| Compound | Space group | System | Theory | Remark | Result | observed |
|---|---|---|---|---|---|---|
| RuAsP | Pmn21 | - | GGA-PBE | doubtful | static relative permittivity 34.9 | - |
| GaAlO3 | Pm-3m | - | MACE-MPA-0 (machine-learned potential) | - | formation energy -1.78 eV atom⁻¹ | - |
| Hg2Zn3SeTe4 | Imm2 | +3% biaxial strain in the (001) plane | GGA-PBEsol | doubtful | elastic strain energy 8.172 meV atom⁻¹ | - |
| Cs$_2$Cd$_2$Cl$_3$Br$_3$ | Pmm2 | - | r²SCAN | - | mass per unit volume 4.400 g/cm^3; average nearest-neighbor distance 2.885 angstrom; lattice parameter along the a axis 5.408 angstrom; unit cell dimension b 7.637 angstrom; unit-cell parameter c 7.646 angstrom; average nearest-neighbor distance at the 6-coordinate Cd site 2.703 angstrom | - |
| Ti$_4$Se$_5$Te$_3$ | Pm | - | r²SCAN+D3(BJ) | - | density of states within about 0.4 eV of the Fermi energy 0.373 states/eV per atom | - |
| Ag$_2$Cu$_2$Al$_3$ | I4mm | - | WC | doubtful: it includes the strain energy of another functional's geometry | formation energy -0.11 eV atom⁻¹ | - |
| MgZnO$_2$ | Cm | (001)-plane biaxial strain: +3% | PBE+D3(BJ) | - | electron band mass 0.25 m_0 | - |
| VOSe | Pmn2$_1$ | - | GGA-PBEsol | - | theoretical electronic band gap 0.00 eV | - |
| NbWMo$_2$S$_8$ | Pmm2 | (010)-plane biaxial strain: -2% | PBE+D3(BJ) | - | theoretical electronic band gap 0.00 eV | - |
| GaAl$_2$Sb$_2$As | P3m1 | - | GGA-PBE | - | formation energy -0.23 eV atom⁻¹ | - |
| 8H-SiC | P63mc | -1.5% biaxial strain in the (0001) plane | r²SCAN | - | theoretical lowest direct bandgap 3.262 eV | unstrained SiC (3C, F-43m): smallest direct gap = 6.0 eV (298 K) |
| MgCu$_2$S$_2$Se | P3m1 | - | optB88-vdW | - | density of states within about 0.2 eV of the Fermi energy 0.707 states/eV per atom | - |
| antifluorite dimagnesium stannide | Fm-3m | - | vdW-DF2 | - | mean atomic volume 27.9 A^3/atom | volume = 25.73 Å³/atom (diffraction) |
| Cu3Au-type PdCu$_3$ | - | - | GGA-PBE | - | mean atomic volume 12.8 A^3/atom | volume = 12.56 Å³/atom (diffraction) |
| Ga$_2$AlN$_3$ | P3m1 | - | GGA-PBE | - | electron band mass 0.21 m_0 | - |
| Zn$_4$Se$_3$S | P-43m | - | GGA-PBEsol | - | theoretical electronic band gap 1.40 eV | - |
| Mg$_4$CuS$_5$ | I4/mmm | - | SevenNet-0 (machine-learned potential) | - | bulk modulus 69 GPa | - |
| CuVO$_2$S | P4/mmm | - | MACE-MPA-0 (machine-learned potential) | - | lowest q = 0 optical phonon frequency ν$_{opt}$ (minus sign if imaginary) -209.4 cm-1 | - |
| cubic BaFeO$_3$ | Pm-3m | FM ordering | GGA-PBEsol | - | lattice parameter along the a axis 3.907 angstrom; mass per unit volume 6.717 g/cm^3; average nearest-neighbor distance 2.115 angstrom | BaFeO3 (cubic perovskite, Pm-3m): a = 3.97 Å (powder); BaFeO3 (perovskite type): density = 6.303 g/cm³ (X-ray cell volume) |
| potassium metaniobate | P4mm | -1.5% [110] uniaxial strain | r²SCAN+D3(BJ)-ATM | doubtful | electron band mass 0.43 m_0 | - |
| Sn$_2$GeSeTe$_2$ | P2$_1$/m | - | GLLB-SC | - | theoretical lowest direct bandgap 0.528 eV | - |
| Ga2AlB3P6 | Amm2 | - | PBE0@PBE | - | theoretical electronic band gap 1.96 eV | - |
| CoNiCu | Cm | -2% [010] uniaxial strain | GGA-PBEsol | - | density of states within about 0.2 eV of the Fermi energy 1.087 states/eV per atom; spin polarisation near the Fermi level -68.98 %; maximum local spin moment 1.628 μB; elastic strain energy 3.403 meV atom⁻¹; uniaxial tensile stress (negative in compression) -5.362 GPa | - |
| plumbous bromide | - | free-standing 2D crystal, +1.2% in-plane biaxial strain | GGA-PBEsol | - | valence band maximum below the vacuum level 6.89 eV | - |
| KNa$_2$Cl$_3$ | Immm | - | GGA-PBEsol | - | theoretical lowest direct bandgap 4.916 eV | - |
| TaNbW$_2$ | P2/m | (001)-plane biaxial strain: +1% | GGA-PBE | - | density of states within about 0.2 eV of the Fermi energy 0.687 states/eV per atom | - |
| MnCoF$_4$ | P-4m2 | - | r²SCAN | - | net spin moment 0.00 μB/atom | - |
| YZnIn | Imma | +1.5% [010] uniaxial strain | GGA-PBEsol | - | density of states within about 0.2 eV of the Fermi energy 0.807 states/eV per atom | - |
| baddeleyite-type NbNO | - | - | GGA-PBE | - | electron band mass 0.95 m_0 | - |
| Al$_3$AsSb$_2$ | I-4m2 | - | rSCAN | - | formation energy -0.36 eV atom⁻¹ | - |
| Pb3GaPO7 | P63mc | - | MACE-MPA-0 (machine-learned potential) | without LO-TO splitting | top zone-centre optical mode 1023 cm-1 | - |
| HfZrSe$_4$ | - | free-standing 2D crystal, +1.6% in-plane biaxial strain | GGA-PBE | - | valence band maximum below the vacuum level 5.74 eV | - |